Within TM, CuBiSeTe [R-3m] is found to have a direction-averaged hole mass mh (harmonic mean) of 0.234 m₀.
Ta5Nb2 [I4/mmm] was studied in SevenNet-l3i5 (machine-learned potential), where its lowest Γ-point phonon frequency excluding acoustic modes (imaginary reported as negative) equals 41.50 1/cm.
Measurements on In2O3 (R-3c) find a volume of 12.61 Å³/atom (diffraction). In2O3 [Pbcn] was studied in r2SCAN, where its mean atomic volume equals 12 Å³ per atom.
The (0001) facet of Nb-Mo compound NbMo3 [R-3m] (3.7-Å-thick slab) was studied in r2SCAN, where its mean NN distance equals 2.461 Å, its extent of the slab's atomic coordinates along the surface normal equals 2.340 Å and its shortest nearest-neighbor distance equals 2.340 Å.
Within PBEsol, Ba2Pd4SbS7 [Cm] (small pair separation) (remark: doubtful: the reference from which the result counts may be unsound) is found to have a pair association energy (negative favors association) of -0.998 eV.
The (11-20) facet of Ir-Co-Ni compound IrCo3Ni2 [P3m1] (5.1-Å-thick slab) was studied in r2SCAN, where its mean density of states in a window of roughly ±0.2 eV centred on EF equals 0.914 states/eV per atom, its spin polarisation near the Fermi level equals -64.24 % and its maximum local spin moment equals 2.138 μ_B.
Within HSE12, a slab model of the (110) surface of Ta-Mn compound TaMn (thickness: approx. 13 Å) (remark: doubtful) is found to have a work function φ of 4.9 eV.
A neutral Pt vacancy in Hf6PtBi [Pm-3] (32-atom cell) was studied in PBEsol, where its mean density of states in a window of roughly ±0.4 eV centred on EF equals 0.881 states/eV per atom.
Hf_Lu in thortveitite-type Lu2Si2O7 (1-in-6 replacement) was studied in BLYP (remark: doubtful: it includes the strain energy of another functional's geometry), where its ΔE_sub equals 2.6 eV.
Ca_Ba (4-fold site) in Ba-Sr-Mg compound Ba5SrMg4 [P4/mmm] (1-in-20 replacement) was studied in PBEsol, where its ΔE_sub equals 0.1 eV.
An isolated sheet of niobium molybdenum sulfide NbMoS4 [Pmmn] (thickness 1 layer) was studied in rev-vdW-DF2, where its formation energy from the elements equals -1.0 eV/atom.
Within MVS, the (0 0 1) facet of yttrium nickel phosphide YNi4P2 [P42/mnm] (3.6-Å-thick slab) is found to have a work function φ of 4.1 eV.
The (001) surface of BaPdGe [P213] (10.1 Å film) was studied in r2SCAN, where its mean density of states in a window of roughly ±0.2 eV centred on EF equals 0.620 states/eV per atom.
The (1 1 0) facet of Nb-Pd compound NbPd [P4/mmm] (5.9-Å-thick slab) was studied in r2SCAN+rVV10, where its mean density of states in a window of roughly ±0.2 eV centred on EF equals 0.843 states/eV per atom.
Within PET-OMAD-S (machine-learned potential), Pd7InSb2As2 [C2/m] is found to have a lowest Γ-point phonon frequency excluding acoustic modes (imaginary reported as negative) of 29.24 1/cm.
Within HSE06, Ge_Si (site 1 of 4) in titanium nickel silicide TiNi3Si8 [R-3m] (x_Ge = 12.5%) is found to have a mean density of states in a window of roughly ±0.4 eV centred on EF of 0.315 states/eV per atom.